Computed values

r2SCAN run on ScAl2N3 (space group Immm) finished: volume per atom = 9.4 Å3/atom
TM run on β-SiC finished: volume per atom = 10.2 Å3/atom [measured: volume 10.35 Å³/atom (diffraction)]
HSE06 run on Nb6Cr (space group C2/m), +1% strain applied along the [100] axis finished: volume per atom = 17.0 Å3/atom
PBEsol run on NbNi2 (space group I4/mmm) finished: volume per atom = 12.8 Å3/atom